First-principles data

According to DFT-PBEsol, anatase-type stannic oxide (space group I4_1/amd) (in the unit cell of ZrO2) (remark: doubtful) has a reciprocal of the direction-averaged inverse hole effective mass of 5.089 m0.
According to DFT-PBE, body-centered cubic vanadium has a crystallographic density D_x of 6.244 g cm⁻³, a nearest-neighbor distance averaged over all atoms of 2.601 Å, a lattice parameter a of 3.004 Å and an average nearest-neighbor distance at the 8-coordinate V site of 2.601 Å. In experiments on it, the density is 6 g/cm³ (bc cubic, 293 K) and a = 3.025 Å (bcc (A2), 293 K).
According to DFT-PBE, FeCoPtNi5 (space group P4/mmm) (under uniaxial strain of -2.4% in the [110] direction) has a mean atomic volume of 12 A^3/atom.
According to DFT-r2SCAN, BaCaTiO4 (space group I4mm) has a mean atomic volume of 14 A^3/atom.
According to SevenNet-l3i5 (machine-learned potential), magnesium metagermanate (space group R32) (under biaxial strain of +2.4% in the (0001) plane) has a mean atomic volume of 10 A^3/atom. When unstrained MgGeO3 (C2/c) is measured, the volume is 10.88 Å³/atom (293 K, diffraction).
According to DFT (LDA), ZnSc2SiO6 (space group I4/m) (external pressure of 2 GPa) has a mean atomic volume of 9 A^3/atom.
At the DFT-PBE level, K4Co7Pb2 (space group R-3m) shows a lattice parameter a of 6.398 Å and a lattice parameter c of 28.45 Å.
According to PET-OMat-S (machine-learned potential), a 2D form of CoNiO4 (uniaxial Δa/a_0 = +2% at fixed transverse dimensions, with a the shortest lattice vector) has an energy relative to the unstrained structure of 3.889 meV per atom and a σ_2D (uniaxial, tensile positive) of 2.675 N/m.
According to PET-MAD-S 1.6 (machine-learned potential), Ta5HfC6 (space group P-3m1) has a compression modulus of 252 GPa.
At the DFT-r2SCAN level, ordered In0.5Ga0.5As (space group P3m1) (under biaxial strain of -0.8% in the (0001) plane) shows a relative change in the (0001) interplanar spacing of 0.352 %.
According to DFT-PBEsol, L12 AuCu3 (space group Pm-3m) has a lattice parameter a of 3.715 Å, a crystallographic density D_x of 12.55 g cm⁻³, a nearest-neighbor distance averaged over all atoms of 2.627 Å, a minimum first-shell distance around Cu of 2.627 Å and a first-shell Cu bond distance (max.) of 2.627 Å. When it is measured, a = 3.75 Å (L1_2).
According to PBE+U, CaV2Si2O8 (space group P-3c1) has a mean atomic volume of 14 A^3/atom.